First-principles data

clinopyroxene ZnSiO3 (C2/c) by DFT (r2SCAN) -> volume 11 A^3/atom; vs experimental value: volume 11.05 Å³/atom (diffraction)
Sr3BiI3 (Pm-3m) by r2SCAN+rVV10 -> volume 42 A^3/atom
Y2HfS5 (yttrium hafnium sulfide) (Pnma) by r2SCAN+rVV10 -> volume 20 A^3/atom; vs experimental value: volume 19.96 Å³/atom (diffraction)
InS (indium sulfide) (I4/mmm) by r2SCAN+rVV10 -> volume 22 A^3/atom; vs experimental value: InS (Pnnm): volume 23.29 Å³/atom (diffraction)
Hf8ON2 (C2/m) by DFT (r2SCAN) -> volume 17 A^3/atom
InBe2HgCuTe5 (C2221) by hybrid DFT (HSE06) -> volume 28 A^3/atom
Ba8Pd8O23 (barium palladium oxide) (P-1), NM calculation by DFT (r2SCAN) -> volume 15 A^3/atom
KTaP2 (potassium tantalum phosphide) (I-42d) by DFT (r2SCAN) -> volume 31 A^3/atom
TaTi2CN2 (Pmmn) by DFT (r2SCAN) -> volume 10 A^3/atom
ZnSnB2O6 (R-3) by DFT (r2SCAN) -> volume 10 A^3/atom
NiIrSi4 (nickel iridium silicide) (Aea2) by DFT (r2SCAN) -> volume 14 A^3/atom
BaLaCuS3 (barium lanthanum copper sulfide) (Pnma), NM calculation by DFT (r2SCAN) -> volume 24 A^3/atom
FeCoGaGe (iron cobalt gallium germanide) (F-43m) by DFT (r2SCAN) -> volume 12 A^3/atom
ZnTe (zinc telluride) (F-43m) by r2SCAN+rVV10 -> volume 28 A^3/atom; vs experimental value: volume 28.22 Å³/atom (diffraction)
Ti4Au6N3 (R-3m) by DFT (r2SCAN) -> volume 14 A^3/atom
V-Bi compound V2Bi (I4/mmm) by DFT (r2SCAN) -> volume 21 A^3/atom
MnFeAs2 (P21/m), no spin by DFT (r2SCAN) -> volume 13 A^3/atom
K4Ta5W10N20 (potassium tantalum tungsten nitride) (Amm2) by r2SCAN+rVV10 -> volume 12 A^3/atom
DyPaO4 (dysprosium protactinium oxide) (P4/mmm) by DFT (r2SCAN) -> volume 13 A^3/atom
Sc6Zr2WC8 (scandium zirconium tungsten carbide) (C2/m) by DFT (r2SCAN) -> volume 13 A^3/atom
Fe-Co-Ni-Pt compound FeCo2NiPt2 (Cmmm) by DFT (r2SCAN) -> volume 13 A^3/atom
Sr3Ga2O6 (strontium gallium oxide) (I4/mmm) by hybrid DFT (HSE06) -> volume 14 A^3/atom
W2Bi4TeO15 (C2/c) by r2SCAN+U -> volume 13 A^3/atom
CsCa3Nb4O13 (Pmc21) by DFT (r2SCAN) -> volume 14 A^3/atom